First-principles data

compound; space group; case; measured; functional; computed direct band gap [eV]
ZnMoO4; P-1; -; optical gap 3.96 eV (roughly, as the cut-off of a 2 mm thickness, at an unstated temperature, by optical transmission, on a single crystal); r2SCANh; 4.95
AgPd(IO3)3; P-1; on the r2SCAN structure; -; an optimally tuned hybrid with spin-orbit coupling; 3.96
Ba3Gd2P4S16; Pbcn; -; -; r2SCAN0; 4.38
alpha-FeP4; -; at the r²SCAN equilibrium geometry; band gap 0.32 eV (monoclinic, 300 K, thermal gap, twice the resistivity activation energy, resistivity vs temperature); r2SCAN0; 2.96
Cs2HgSn3Se8; P212121; -; band gap 1.96 eV (orthorhombic); r2SCANh; 2.13
Bi3O4Cl; C2/c; at the r²SCAN equilibrium geometry; -; PBE0; 4.30
RbPb2Cl5; P21/c; on the r2SCAN+rVV10 structure; band gap 4.83 eV (monoclinic); G0W0 from r2SCAN; 5.78
HgCl; I4/mmm; -; -; B3LYP; 4.53